Simulation summary

compound & space group & functional & result & expt. \\
\hline
monoclinic Ga2O3 & - & perturbation theory (r2SCAN) & ε_inf specified in the AMSET settings 3.8 & - \\
rhombohedral SrZr4As6O24 & R-3 & hybrid DFT (HSE06) & calculated direct band gap 6.42 eV; calculated band gap in the presence of spin-orbit coupling 6.40 eV & - \\
Heusler MnFe2Ge & - & DFT (r2SCAN) & theoretical density 8.20 g/cc; energy above the lowest-energy combination of other phases 134 meV/atom; E_coh 4.10 eV per atom; D(E_F) 0.58 per eV per atom & - \\
rhombohedral Tl3Hg3Ba2 & R3m & Meep, on r2SCAN & photomask dense-line image contrast 96.2 %; best focus (BF) difference between two pitches on the photomask 17.8 nm & - \\
monoclinic GdS2 & P21/c & r2SCAN+rVV10 & maximum local moment m_max 6.97 μB; μ_0M 0.00 T; FM stabilisation energy against the most favourable competing order -3 meV per magnetic atom & - \\
tetragonal Ru2EuAs2 & I4/mmm & DFT (r2SCAN) & cell volume per atom 18.8 Å3/atom & - \\
tetragonal In3CuAs2Se2 & P-4m2 & r2SCAN+rVV10 & theoretical density 5.68 g/cc; energy above the lowest-energy combination of other phases 8 meV/atom; E_coh 3.39 eV per atom; D(E_F) 0.00 per eV per atom & - \\
cubic TiZrPb2O6 & Fm-3m & DFT (r2SCAN) & ion-clamped dielectric constant (r²SCAN) 6.76 & PbZr0.5Ti0.5O3 (perovskite, P4mm): electronic permittivity = 5.64 (film, spectroscopic ellipsometry) \\